Calculated properties

Q: What does WC give for RuNi (space group Pm-3m) (remark: doubtful: it includes the strain energy of another functional's geometry)?
A: The energy relative to the P3m1 structure is 123.5 meV/atom.

Task: estimate the rev-vdW-DF2 result for PtTe2 (space group P-3m1) (+1% equibiaxial strain in (10-10)).
Answer: volume 26.3 Å³/atom
Experiment gives unstrained PtTe2 (P-3m1) a volume of 24.43 Å³/atom (diffraction).

Task: estimate the RPBE result for zinc-blende CdS (space group F-43m) (uniaxial strain ε = +1.5% along [111]).
Answer: energy relative to the unstrained cell 1.228 meV/atom and uniaxial stress, positive in tension 0.977 GPa

Q: What does HSE03 give for a 2D form of ordered CdS0.5Se0.5 (remark: doubtful)?
A: The electron affinity is 4.42 eV.

Q: What does DFT-PBEsol give for LaRu3Si2 (space group P6/mmm) (+1.2% biaxial strain in the (0001) plane)?
A: The density of states within about 0.2 eV of the Fermi level is 0.860 states/eV per atom, the energy relative to the unstrained cell is 2.460 meV/atom and the mean in-plane stress, positive in tension is 1.486 GPa.

Q: What does LDA+U give for Li6CdO4 (space group P42/nmc) (on the lattice of Li6ZnO4)?
A: The calculated smallest direct gap is 3.038 eV.

Q: What does DFT-PBEsol give for HfLi2O4V (space group P4/mmm)?
A: The volume is 9.1 Å³/atom.

Q: What does PET-OMAD-S+D3(BJ) (machine-learned potential) give for As4Cd2SbTa (space group Pmm2)?
A: The formation energy is 0.24 eV/atom.